Simulation summary

crystal  symmetry  system  functional  remark  result  lab value
ZrPdCuSn  F-43m  -  PET-MAD-S 1.6 (machine-learned potential)  -  lowest optical-branch frequency at the BZ center (negative for an imaginary mode) 109.7 cm-1  -
Cu3Au-type Ir3Ti  -  -1% equibiaxial strain in (001)  DFT (LDA)  without LO-TO splitting  highest phonon wavenumber at q = 0 (without LO–TO splitting) 228 cm-1  -
tetragonal GaIn3Sc4Sr4  I4mm  -1% [110] uniaxial strain  PET-OMat-S (machine-learned potential)  -  V/N 31 A^3/atom  -
rhombohedral K2O8PbSe2  R-3m  -1.6% equibiaxial strain in (11-20)  TPSSh  -  calculated band-gap energy 4.7 eV  -
monoclinic Se3Zr  P2_1/m  -2% [010] uniaxial strain  optPBE-vdW  -  V/N 25 A^3/atom  unstrained Se3Zr (P21/m): volume 23.74 Å³/atom (diffraction)
orthorhombic Co2NbZr2  Immm  +1.2% equibiaxial strain in (001)  DFT-PBEsol  -  lowest optical-branch frequency at the BZ center (negative for an imaginary mode) 122.3 cm-1  -
tetragonal CNO2Sc4  I4/mmm  -  DFT-PBEsol  -  V/N 11 A^3/atom  -
tetragonal Al2AsInP2  I-4m2  -  PET-OMat-S (machine-learned potential)  -  elastic stiffness coefficient c44 49.79 GPa; Poisson's ratio νH in the Hill approximation 0.267; empirically estimated Vickers hardness 5.785 GPa; aggregate compressional wave velocity VP 5.782 km s⁻¹; polycrystalline transverse sound velocity 3.259 km s⁻¹; Debye characteristic temperature from elastic data 377.1 K  -